{"compound": "CdHg₃Se₄", "space_group": "P4̄3m", "method": "Stillinger-Weber (force field)", "cell volume per atom [Å3/atom]": 28.0}
{"compound": "AlCu", "space_group": "P-6m2", "expt.": "AlCu (C2/m): volume = 14.03 Å³/atom (diffraction)", "method": "DFT (PBE)", "cell volume per atom [Å3/atom]": 13.7}
{"compound": "Bi₂InSbTe₆", "space_group": "Pm", "method": "PBE+D3(BJ)", "cell volume per atom [Å3/atom]": 32.3}
{"compound": "MgSi2", "space_group": "R-3m", "method": "WC", "cell volume per atom [Å3/atom]": 19.1}
{"compound": "Sb4SeS3I4", "space_group": "Pm", "method": "DFT (PBEsol)", "cell volume per atom [Å3/atom]": 32.5}
{"compound": "rock-salt CsF", "space_group": "Fm-3m", "expt.": "volume = 27.11 Å³/atom (diffraction)", "method": "PET-MAD-S 1.6 (machine-learned potential)", "cell volume per atom [Å3/atom]": 27.2}
{"compound": "Ti₂SiGe", "space_group": "C2/m", "method": "DFT-LDA", "cell volume per atom [Å3/atom]": 14.5}
{"compound": "Ni₂Al₅", "space_group": "R3̄m", "method": "EAM (force field)", "cell volume per atom [Å3/atom]": 13.8}
{"compound": "InGaAsSb", "space_group": "P3m1", "method": "DFT (PBEsol)", "cell volume per atom [Å3/atom]": 28.5}
{"compound": "3C-GeC", "method": "GFN1-xTB (tight binding)", "cell volume per atom [Å3/atom]": 12.4}
{"compound": "Nb₂SnS", "space_group": "Imm2", "method": "DFT (PBE)", "cell volume per atom [Å3/atom]": 18.8}
{"compound": "PbGe₂Si₃C₃Sn₃", "space_group": "Cm", "method": "DFT (r2SCAN)", "cell volume per atom [Å3/atom]": 19.9}
{"compound": "Si3Ge3N8", "space_group": "Pm", "method": "PET-OMat-S (machine-learned potential)", "cell volume per atom [Å3/atom]": 11.6}
{"compound": "Sr₅Al₉", "space_group": "R3̄m", "expt.": "volume = 25.47 Å³/atom (diffraction)", "method": "DFT (PBE)", "cell volume per atom [Å3/atom]": 25.4}
{"compound": "BaSrTiSnO₆", "space_group": "Pmmm", "method": "DFT (PBE)", "cell volume per atom [Å3/atom]": 13.4}
{"compound": "Zn2SnGeO6", "space_group": "R3", "method": "rigid-ion Morse (force field)", "cell volume per atom [Å3/atom]": 10.4}
{"compound": "clinopyroxene MgGeO₃", "space_group": "C2/c", "expt.": "volume = 10.88 Å³/atom (293 K, diffraction)", "method": "SevenNet-l3i5 (machine-learned potential)", "cell volume per atom [Å3/atom]": 11.3}
{"compound": "TiTaN₂", "space_group": "P3̄m1", "method": "PET-OMat-S (machine-learned potential)", "cell volume per atom [Å3/atom]": 10.5}
{"compound": "Ba₄Sc₂TaNbO₁₂", "space_group": "I4/mmm", "method": "DFT-LDA", "cell volume per atom [Å3/atom]": 13.4}
{"compound": "HfPtSi₂", "space_group": "Pmn2₁", "method": "PET-OMat-S (machine-learned potential)", "cell volume per atom [Å3/atom]": 15.7}
{"compound": "AgLi₃", "space_group": "Fm3̄m", "method": "SevenNet-l3i5 (machine-learned potential)", "cell volume per atom [Å3/atom]": 17.0}
{"compound": "ZrSnO4", "space_group": "I41/a", "method": "r2SCAN+D3(BJ)", "cell volume per atom [Å3/atom]": 11.4}
{"compound": "CdHgS2", "space_group": "P3m1", "method": "DFT (PBE)", "cell volume per atom [Å3/atom]": 26.5}
{"compound": "GeSb₂S₂Te₂", "space_group": "R3m", "method": "rev-vdW-DF2", "cell volume per atom [Å3/atom]": 27.1}
{"compound": "CaCdF₄", "space_group": "Pmmn", "method": "PBE+D3(BJ)", "cell volume per atom [Å3/atom]": 13.6}
{"compound": "NbMo₂", "space_group": "P3̄m1", "method": "DFT (r2SCAN)", "cell volume per atom [Å3/atom]": 16.3}
{"compound": "BaSeS", "space_group": "Cc", "method": "DFT (PBE)", "cell volume per atom [Å3/atom]": 32.0}
{"compound": "MgZnGeSiN₄", "space_group": "P1", "method": "PET-MAD-S 1.6+D3(BJ) (machine-learned potential)", "cell volume per atom [Å3/atom]": 10.9}
{"compound": "In₂O₃", "space_group": "Pbcn", "expt.": "In2O3 (R-3c): volume = 12.61 Å³/atom (diffraction)", "method": "SCAN", "cell volume per atom [Å3/atom]": 12.3}
{"compound": "CuAu-ordered InGaP₂", "space_group": "P4̄m2", "method": "PBE+D3(BJ)", "cell volume per atom [Å3/atom]": 23.2}
{"compound": "MnP-type CrP", "space_group": "Pnma", "expt.": "volume = 12.47 Å³/atom (diffraction)", "method": "DFT (PBEsol)", "cell volume per atom [Å3/atom]": 11.7}
{"compound": "EuO", "space_group": "Fm-3m", "expt.": "volume = 17.01 Å³/atom (diffraction)", "method": "DFT (PBEsol)", "cell volume per atom [Å3/atom]": 15.3}